Simulation summary

Task: estimate the LDA result for Pd5Sr (space group #191).
Answer: density of states within about 0.2 eV of the Fermi level 0.864 states/eV per atom

Task: estimate the PET-OMat-S (machine-learned potential) result for Hf2NSn (space group #160).
Answer: volume 16.8 Å³/atom

Q: What does HSE06 give for Pt2Zr3 (space group #164)?
A: The lowest optical phonon at the zone centre (negative if imaginary) is 65.46 cm⁻¹.

Q: What does MACE-MPA-0 (machine-learned potential) give for Zr4AuCu (space group I422)?
A: The bulk modulus is 109 GPa.

Task: estimate the HSE06 result for Cu2MgSc (space group #225).
Answer: elastic constant C44 46.97 GPa, Poisson's ratio (Hill average) 0.301, longitudinal speed of sound in a polycrystal 5.056 km/s, transverse speed of sound in a polycrystal 2.696 km/s and elastic Debye temperature 352.3 K

Task: estimate the PBEsol result for Ag2AsLiTe4 (space group #82).
Answer: bulk modulus 36 GPa

Task: estimate the r²SCAN result for Ag2LiO6Sc3 (space group #12).
Answer: energy of formation -2.68 eV/atom

Task: estimate the PBEsol result for NbRbS2 (space group #187) (remark: doubtful).
Answer: static permittivity 12.4

Task: estimate the PET-OMat-S (machine-learned potential) result for MoPdTa2 (space group #225).
Answer: lowest optical phonon at the zone centre (negative if imaginary) 123.8 cm⁻¹

When PtCu3 (disordered fcc (A1), Fm-3m) is measured, the band gap is 0 eV (metallic, no gap).
Q: What does PBEsol give for PtCu3 (space group I4/mmm)?
A: The calculated band gap is 0.00 eV.

Task: estimate the HISS result for Ga3NO3 (space group R-3m).
Answer: calculated smallest direct gap 4.379 eV

Q: What does mBJ give for SrPbTeO6 (space group P312) (remark: doubtful)?
A: The hole mass (harmonic mean over directions) is 7.112 m_e.

Q: What does PBEsol give for AuRuSnTi (space group #119)?
A: The resistivity times mean free path, ρλ (mean over directions) is 12.73 10⁻¹⁶ Ω m², the resistivity times mean free path, ρλ (in the basal plane) is 11.08 10⁻¹⁶ Ω m², the resistivity times mean free path, ρλ (along c) is 18.11 10⁻¹⁶ Ω m², the Poisson's ratio (Hill average) is 0.386, the longitudinal speed of sound in a polycrystal is 4.496 km/s and the transverse speed of sound in a polycrystal is 1.935 km/s.

When Ni3Sn4 (C2/m) is measured, the volume is 17.86 Å³/atom (diffraction).
Task: estimate the r²SCAN result for Ni3Sn4 (space group #12).
Answer: volume 17.7 Å³/atom

Task: estimate the PBEsol result for Co4Fe3Ge (space group #123) (at 8 GPa).
Answer: net moment 1.74 μB/atom

Q: What does r²SCAN give for Lu10CuAu (space group I4/mmm) (-1.2% uniaxial strain along [001])?
A: The lattice constant a is 4.843 Å, the lattice constant c is 27.03 Å, the density is 10.53 g/cm³, the mean distance to the nearest neighbour is 3.194 Å, the shortest distance from Au to its first shell of neighbours is 2.968 Å and the longest distance from Au to its first shell of neighbours is 2.968 Å.